Simulation summary

LDA predicts that a (0 0 1)-oriented surface of TaW₂Si₆ (tantalum tungsten silicide) (Fmmm, orthorhombic) (20.7 Å film) has a calculated electronic band gap of 0.0 eV. LDA predicts that the (112̄0) In₃Al₂P₄As surface (R3m, rhombohedral) (8.1 Å film) has a calculated electronic band gap of 1.2 eV. HSEsol gives Ga2Al3As5 (Imm2) a calculated electronic band gap of 2.0 eV. PBEsol gives a sheet of HfS3 (P21/m) (3 layers) a calculated electronic band gap of 1.0 eV. Measurements on bulk HfS3 (monoclinic P2_1/m, P21/m) find a band gap of 2.45 eV (single crystal, UV-VIS absorption). PBE+D4 predicts that Cd₃ZnS₂Te₂ (Cmm2, orthorhombic) has a calculated electronic band gap of 0.5 eV. r²SCAN predicts that the (11-20) surface of IrCuAl4 (R-3m) (6.2 Å film) has a calculated electronic band gap of 0.0 eV. HSE06@PBE predicts that a (110) film of PbSe (about 13 Å thick, with Sn for the outermost Pb) has a calculated electronic band gap of 1.3 eV. r²SCAN predicts that a (112̄0)-oriented surface of NbVC (niobium vanadium carbide) (P3m1, trigonal) (4.5 Å film) has a calculated electronic band gap of 0.0 eV. rSCAN gives the (11-20) surface of BiSb (R3m) (11.2 Å film) a calculated electronic band gap of 0.2 eV. LDA+U predicts that a two-dimensional structure of ZnBi₂Se₄ (zinc bismuth selenide) (R3̄m, rhombohedral) (1 layer) has a calculated electronic band gap of 0.8 eV. rSCAN gives GaAl₃PSb₂As (Pm, monoclinic) a calculated electronic band gap of 0.7 eV. HSE06@PBE gives ferroelectric LiNbO₃ a calculated electronic band gap of 5.5 eV. Measurements on LiNbO3 (R3c) find an optical gap of 3.78 eV (ferroelectric, direct, optical absorption).